We ran rev-vdW-DF2 on WSSe in Pm, #6 ([001] axis strained uniaxially by +1.5%) and found that its hole mass (harmonic mean over directions) is 0.848 m_e, its energy relative to the unstrained cell is 0.469 meV/atom and its uniaxial stress, positive in tension is 0.641 GPa.

When La$_{2}$Pd$_{4}$Pt$_{2}$In in C2/m, #12 is calculated with r²SCAN, the mean distance from the In site to its 6 nearest neighbours is 2.666 Å.

When Sc$_{5}$Ag$_{4}$In in P4/mmm, #123 (+2.25% equibiaxial strain in (001)) is calculated with r²SCAN, the lattice constant a is 3.511 Å, the lattice constant c is 16.91 Å, the density is 6.144 g/cm³, the mean distance to the nearest neighbour is 2.986 Å, the shortest distance from In to its first shell of neighbours is 3.093 Å and the longest distance from In to its first shell of neighbours is 3.511 Å.

We ran r2SCAN+rVV10 on Hf$_{4}$Ni$_{4}$BiSb$_{3}$ in Fmm2, #42 and found that its density of states within about 0.4 eV of the Fermi level is 0.542 states/eV per atom.

When ZrIr$_{2}$Pd in P4/mmm, #123 is calculated with vdW-DF-cx, the volume is 15.4 Å³ per atom.

When W$_{5}$Mo$_{3}$ in P4/mmm, #123 is calculated with LAK, the computed band gap is 0.00 eV.

When Mg2RhAl3 in R-3m (at 15 GPa) is calculated with HSE03, the computed band gap is 0.00 eV.

When MgZn$_{4}$SSe$_{4}$ in R3m, #160 is calculated with WC (remark: doubtful: it includes the strain energy of another functional's geometry), the energy of formation is -0.76 eV per atom.

We ran HISS on ZrCoNi in Cmcm, #63 and found that its lowest optical phonon at the zone centre (negative if imaginary) is 112.6 cm⁻¹.

We ran r²SCAN on CoNi$_{5}$ in P-62m, #189 (+2% equibiaxial strain in (0001)) and found that its volume is 10.8 Å³ per atom.

We ran PBE0@PBE on Mg$_{2}$Cd$_{3}$ZnO$_{6}$ in P2/m, #10 ([010] axis strained uniaxially by -1.5%) and found that its computed band gap is 2.25 eV.

When La$_{4}$Pd$_{3}$Rh in P-1, #2 (+2% equibiaxial strain in (001)) is calculated with HISS, the computed band gap is 0.00 eV.

We ran r²SCAN on SrCaPt$_{2}$Al$_{6}$ in Amm2, #38 and found that its energy of formation is -0.74 eV per atom.

We ran HSE06 on RbLiGeF$_{6}$ in P312, #149 and found that its energy of formation is -2.88 eV per atom.

As measured, unstrained UReB3 (P63/mmc) has a volume of 11.40 Å³/atom (diffraction). We ran PBEsol on UReB$_{3}$ in P6$_{3}$/mmc, #194 (+1.2% equibiaxial strain in (0001)) and found that its volume is 11.3 Å³ per atom.

When Y2SnTe4 in P-1 (P-1 order) is calculated with r²SCAN, the energy of formation is -1.25 eV per atom.

We ran PBEsol on VMoPt$_{8}$ in P4/m, #83 and found that its elastic constant C33 is 412.1 GPa, its elastic constant C44 is 152.1 GPa, its Poisson's ratio (Hill average) is 0.320, its longitudinal speed of sound in a polycrystal is 4.825 km/s, its transverse speed of sound in a polycrystal is 2.480 km/s and its elastic Debye temperature is 337.3 K.

When RhCuAl$_{4}$ in C2/m, #12 is calculated with LDA, the energy of formation is -0.41 eV per atom.

When Sc$_{2}$PdGa$_{2}$ in Amm2, #38 is calculated with vdW-DF3-opt1, the density of states within about 0.2 eV of the Fermi level is 0.686 states/eV per atom.

When Rh7Al in Fm-3m is calculated with PET-MAD-S 1.6 (machine-learned potential), the lowest optical phonon at the zone centre (negative if imaginary) is 102.6 cm⁻¹.

When Al$_{3}$LuSc$_{2}$O$_{9}$ in P3m1, #156 is calculated with LAK (remark: doubtful: it includes the strain energy of another functional's geometry), the energy of formation is -3.27 eV per atom.

When PtAl$_{5}$ in P-3m1, #164 is calculated with PBEsol, the volume is 15.8 Å³ per atom.

When Ru2Co3Si10 in R-3m (at 2.5 GPa) is calculated with PBEsol, the density of states within about 0.4 eV of the Fermi level is 0.354 states/eV per atom.

When NaBiAg$_{2}$Cl$_{6}$ in R3, #146 (pressure: 6 GPa) is calculated with r²SCAN, the mean electron mass is 1.04 electron masses.